DFT results

Formula; Space group; Case; measured; Method; Remark; Result
Ag2Cd(001); Immm; 4.5 Å slab; -; GGA-PBE; -; "mean nearest-neighbor separation 2.927 Å; slab thickness d between the centres of the outermost atoms 2.914 Å; shortest interatomic distance d_min 2.914 Å"
ordered Si0.5Ge2.5N4; I-4; neutral Si-on-Ge antisite (site 1 of 2), 28-atom simulation cell; -; optB86b-vdW; -; "calculated largest energy gap near the Fermi level 2.147 eV; calculated energy separation between the highest filled and lowest empty states 2.147 eV"
AuTl2; I4/mcm; -; -; optB88-vdW; -; density of states within about 0.2 eV of the Fermi energy 0.388 states/eV per atom
wurtzite CdS; P63mc; Au substituting for Cd, 1 in 18; -; r²SCAN; -; substitution energy 2.86 eV
α-Ge; -; -; volume = 22.63 Å³/atom (298 K, diffraction); GGA-PBE; -; V/N 23.9 Å³/atom
CdO; F-43m; (110) surface, 7.3 Å film; -; r2SCAN+D4; -; VBM depth below vacuum 5.87 eV
Co3AlFe2; P-3m1; -; -; WC; -; V/N 11.3 Å³/atom
HfZrSe2Te2; P-3m1; Nb substituting for Hf, 1 in 4; -; r2SCAN+D3(BJ); doubtful; density of states within about 0.4 eV of the Fermi energy 0.300 states/eV per atom
ZrTi3Re8; P3m1; -; -; GGA-PBEsol; -; V/N 16.2 Å³/atom
ordered AlSe0.5S0.5; -; 2D sheet; -; HSE06@PBE; -; electron affinity 3.70 eV
hexagonal close-packed Ti(11-20); -; 7.3 Å slab; Ti (P63/mmc): mean surface energy = 1.7 J/m²; GGA-PBEsol; doubtful: it includes the strain energy of another functional's geometry; γ_surf 2.27 J/m²
RhCo(100); Pmmn; 9.1 Å slab; -; DFT-LDA; -; γ_surf 3.07 J/m²